Simulation summary

We ran SevenNet-l3i5 (machine-learned potential) on LiVS₂ in C2/m, #12 and found that its atomic volume is 15.2 A^3/atom. Experimentally, LiVS2 (P-3m1) has a volume of 15.19 Å³/atom (diffraction).
We ran DFT-PBEsol on NaInW₂O₈ in P2/c, #13 (P2/c order with 0% unlike pairs) and found that its atomic volume is 12.4 A^3/atom. As measured, NaInW2O8 (P2/c) has a volume of 12.27 Å³/atom (diffraction).
We ran DFT-r2SCAN on a two-dimensional crystal of ZrTe₂O₈ and found that its CBM depth below vacuum is 6.06 eV.
When CTa₂ in P3̄m1, #164 (on the lattice of CV2) is calculated with DFT-PBEsol, the average nearest-neighbor distance is 2.033 Å and the average Ta-site bond length (3 nearest neighbors) is 2.033 Å.
When LiScAs₂O₇ in C2, #5 (+1.2% uniaxial strain along [100]) is calculated with PET-OMAD-S (machine-learned potential), the atomic volume is 12.7 A^3/atom.
When PdMn in P4/mmm, #123 (on the lattice of NiMn) is calculated with r2SCAN+rVV10, the magnetic moment is 2.22 μB/atom.
When ZrTi₃Si₂Ge₂ in Pm, #6 (-1.5% biaxial strain in the (001) plane) is calculated with PET-OMat-S (machine-learned potential), the E_strain is 5.400 meV per atom and the average in-plane normal stress (+ tensile, − compressive) is -3.557 GPa.
When a two-dimensional crystal of SrSnSe₂Te is calculated with PET-OMat-S (machine-learned potential) (remark: doubtful: it includes the strain energy of another functional's geometry), the ΔEf is -0.63 eV/atom.
When W₃MoSi₈ in Cmmm, #65 (+1% biaxial strain in the (100) plane) is calculated with DFT-r2SCAN, the atomic volume is 13.6 A^3/atom.
We ran MACE-MPA-0 (machine-learned potential) on W₅Ta in Cmmm, #65 (remark: without LO-TO splitting) and found that its highest phonon wavenumber at q = 0 (without LO–TO splitting) is 199 cm⁻¹.
We ran PET-MAD-S 1.6 (machine-learned potential) on ZrTi₃Si₈ in Amm2, #38 (+0.8% uniaxial strain along [010]) and found that its atomic volume is 14.9 A^3/atom.
When Ge₃Si₃P₈ in Pm, #6 is calculated with PET-OMat-S (machine-learned potential), the wavenumber of the lowest-lying optical phonon at the Brillouin zone centre (negative if imaginary) is -136.8 cm⁻¹.